formula & space group & case & theory & remark & volume [Å³/atom] & experiment \\
\hline
ZnSnAsP & I212121 & 1 + 1 superlattice & GGA-PBEsol & - & 23.6 & - \\
PdPtSi & P4/nmm & - & MACE-MPA-0 (machine-learned potential) & - & 15.3 & - \\
ceria (CeO2) & - & - & GGA-PBEsol & - & 13.1 & volume 13.18 Å³/atom (298 K, diffraction) \\
Fe4 Ga1 In1 & No. 164 & 2/2 SL & PET-OMat-S (machine-learned potential) & - & 13.7 & - \\
Ge1 Ir3 Si1 & No. 13 & 2/2 SL & r²SCAN & - & 14.8 & - \\
Ba2 Bi1 H2 Mg2 Sb1 & No. 11 & 2/2 SL & HSE & - & 26.1 & - \\
SnSb & Pmma & 1 + 1 superlattice & r²SCAN & - & 28.4 & SnSb (Fm-3m): volume 28.79 Å³/atom (diffraction) \\
Fe1 Ga1 Ir1 Ti1 & No. 216 & - & GGA-PBEsol & - & 13.0 & - \\
SiGeS4 & P-3m1 & 2 + 2 superlattice & rVV10 & - & 19.5 & - \\
cubic CaSiO3 perovskite & Pm-3m & - & rigid-ion Morse (force field) & - & 9.7 & CaSiO3 (P-1): volume 13.36 Å³/atom (diffraction) \\
Ba1 Ge2 Ni1 Ru1 & No. 119 & - & SevenNet-0 (machine-learned potential) & doubtful: it relaxed to a cell whose proportions differ from the given one's by over 8% & 21.2 & - \\
Co3 Fe3 Pd2 Pt2 & No. 31 & 2/2 SL & EAM (force field) & - & 12.6 & - \\